Li2TaNbO6 (R3) (R3 order with 12% unlike pairs) was studied in MACE-MPA-0+D3(BJ) (machine-learned potential), where its volume equals 12.3 Å³ per atom.

TiGe3O8 (C2/m) was studied in PET-OMAD-S+D3(BJ) (machine-learned potential), where its volume equals 9.5 Å³ per atom.

orthorhombic KCNS was studied in LAK, where its volume equals 20.4 Å³ per atom. When it is measured, the volume is 20.93 Å³/atom (diffraction).

Within PW91, ordered Si0.5Ge0.25Sn0.25 (P3m1) (-1% biaxial strain in the (0001) plane) is found to have a calculated band gap of 0.00 eV.